tetragonal barium niobium sulfide Ba3Nb2S7 (I4/mmm)
functional: a learned potential, harmonic, on a structure that the potential relaxed and DFT didn't
MLIP-predicted lowest ω_opt(Γ) (< 0 if imaginary): 44 cm-1
ω_max(Γ) (MLIP, no LO-TO splitting): 396 cm-1
lowest cell-doubling zone-boundary phonon frequency (MLIP, imaginary modes shown as negative): 26 cm-1
largest imaginary phonon frequency from a machine-learning potential (given as negative, 0 if none): 0 cm-1
phonon ω_max (MLIP): 483 cm-1
average vibrational frequency calculated with a machine-learned force field: 177 cm-1

tetragonal magnesium mercury telluride MgHgTe2 (I-42d), temperature: 300
functional: Boltzmann equation in r2SCAN+rVV10
κl,avg (300 K, phonon BTE, r2SCAN): 0.67 W/(m K)
lattice thermal conductivity along the least conductive direction at room temperature (dispersion-corrected r2SCAN): 0.664 W/(m K)
lattice thermal conductivity anisotropy ratio κ_max/κ_min at room temperature (BTE, r2SCAN): 1.03
average phonon linewidth-to-frequency ratio at room temperature from the Boltzmann transport equation with r2SCAN: 5.00 %
relative coherence contribution to the lattice thermal conductivity at room temperature (BTE, r2SCAN): 12.76 %

CaFeO2 (P-421m), start: r²SCAN
functional: G₀W₀@r2SCAN
Eg (G0W0/r2SCAN): 1.92 eV
minimum direct quasiparticle gap within a single spin channel (G_0W_0, r²SCAN starting point): 1.98 eV
spin splitting of the conduction band edge (r2SCAN+G0W0): 0.00 eV
VBM spin splitting from G0W0 with an r2SCAN starting point: 0.00 eV

monoclinic titanium tritelluride (P21/m)
functional: r2SCAN+rVV10
ΔEf: -0.58 eV per atom

monoclinic nickel germanide Ni19Ge12 (C2)
functional: r²SCAN
atomic volume: 12.3 Å³/atom

Cu6ZnAl3 (P21/m)
functional: r²SCAN
G-modulus: 60 GPa
tensile modulus: 157 GPa

tetragonal zinc beryllium oxide ZnBeO2 (I-42d)
functional: HSE06, on the structure from r2SCAN, of the electrons alone, at long wavelengths
optical birefringence from the HSE06 hybrid functional: 0.019
HSE06 refractive index: 1.847

half-Heusler HoPtSb, (100) face
functional: r2SCAN+rVV10
surface energy: 1.48 J/m²

pyrochlore Y2Pt2O7, gap: HSE06, wavelength: 225, period: 100, width: 30, height: 150
functional: Meep, on r2SCAN with the gap of HSE06
WGP extinction ratio at 225 nm: 43.4 dB
wire grid polarizer transmission (225 nm): 33 %

monoclinic Cd3Ni3(AsO4)4 (P21/c)
functional: Boltzmann equation in r2SCAN+U
wave-like tunneling fraction of the lattice thermal conductivity at room temperature from the Boltzmann transport equation with r2SCAN+U: 60.75 %
mean relative phonon linewidth at room temperature (BTE, r2SCAN+U): 5.49 %

Hf6Zr3N (Cmc21)
functional: r²SCAN
ΔEf: -0.42 eV per atom

zinc-blende ZnTe, temperature: 300
functional: HSE
largest eigenvalue of the κl tensor at room temperature (HSE06 + BTE): 17.32 W/(m K)
Tr(κL)/3 of the isotope-pure crystal at room temperature from the phonon Boltzmann equation with HSE06: 17.97 W/(m K)
fractional four-phonon scattering rate Γ4/Γ_tot of heat-carrying phonons at room temperature from the HSE06 Boltzmann transport equation (BTE): 19.1 %
HSE06 BTE mean free path Λ50 at 50% thermal conductivity accumulation at room temperature: 345.0 nm
aa component of the lattice thermal conductivity tensor at room temperature (phonon Boltzmann equation, DFT-HSE06): 17.32 W/(m K)
κph,b (300 K, HSE06 BTE): 17.32 W/(m K)
observed: thermal conductivity = 18 W/(m K) (300 K)

Cr2Te3 (P-31c)
functional: r2SCAN+DMFT at 600 K with a fixed double counting, paramagnetic, with an assumed rate for phonons
DMFT resistivity at 600 K: 454 μΩ·cm

orthorhombic cesium dysprosium zinc telluride CsDyZnTe3 (Cmcm)
functional: r²SCAN
remark: 4f moments left out
total magnetic moment per atom: 0.00 μ_B/atom

tetragonal intermetallic Ni5Rh4 (I4/mmm)
functional: GGA-PBEsol
atomic volume: 11.9 Å³/atom

monoclinic SrLaZnRuO6 (P21), (10-2) face
functional: r²SCAN
surface energy: 1.22 J/m²

tetragonal Ag4TeSe5 (I4/m)
functional: r²SCAN
ΔEf: -0.08 eV per atom

orthorhombic TiGeO4 (Cmmm), temperature: 300, grain: 20
functional: Boltzmann equation in PBEsol
average lattice thermal conductivity at room temperature from the Boltzmann transport equation (PBEsol): 16.72 W/(m K)
smallest principal value of the PBEsol BTE lattice thermal conductivity tensor at room temperature: 10.82 W/(m K)
PBEsol-BTE phonon thermal conductivity anisotropy factor (maximum/minimum) at room temperature: 2.28
mean relative phonon linewidth at room temperature (BTE, PBEsol): 2.64 %
interband tunnelling share of κ_lat at room temperature (Boltzmann equation, PBEsol functional): 3.04 %
PBEsol mean LTC in 20 nm grains at room temperature from Boltzmann transport theory: 7.96 W/(m K)

orthorhombic tungsten molybdenum boride WMoB (Fmmm), (111) face
functional: r²SCAN
surface energy: 3.27 J/m²

hexagonal gold scandium oxide AuScO2 (P63/mmc)
functional: r²SCAN
largest principal value of the r2SCAN BTE lattice thermal conductivity tensor at room temperature: 24.95 W/(m K)

tetragonal NiGeTeO6 (P42nm), temperature: 300
functional: r2SCAN+U
4-phonon to total scattering rate ratio τ_4ph⁻¹/τ_tot⁻¹ for heat-carrying modes (phonon BTE, r2SCAN+U, 300 K): 3.8 %
r2SCAN+U BTE phonon MFP at 50% thermal conductivity accumulation at room temperature: 93.7 nm

monoclinic palladium silver telluride Pd6Ag3Te (P21/m)
functional: r²SCAN
computed band gap Eg: 0.00 eV

spinel magnesium chromite
functional: r2SCAN+U
remark: without LO-TO splitting
ω_max(Γ): 682 cm-1
observed: highest zone-centre phonon = 684 cm⁻¹ (single crystal, Raman)

monoclinic manganese aluminum germanide Mn3Al2Ge (C2/m)
functional: time-dependent r2SCAN
main peak position of the TDDFT energy-loss function: 18.3 eV